Simulation summary

Crystal & Space group & Theory & Result & observed \\
\hline
fluorite-type cobalt disilicide & - & RPBE & unit-cell edge length a 5.390 angstrom & a = 5.35 Å (C1) \\
CsTbCdSe$_3$ (cesium terbium cadmium selenide) & Cmcm & BLYP & volume per atom 35.6 Å3/atom & volume 31.23 Å³/atom (153 K, diffraction) \\
rock-salt lead monoselenide & - & revTPSS & volume per atom 29.1 Å3/atom & volume 28.45 Å³/atom (120 K, diffraction) \\
Ti$_5$Ge$_3$ (titanium germanide) & P6$_3$/mcm & r2SCAN-L & magnetic moment per atom 0.00 μB per atom & - \\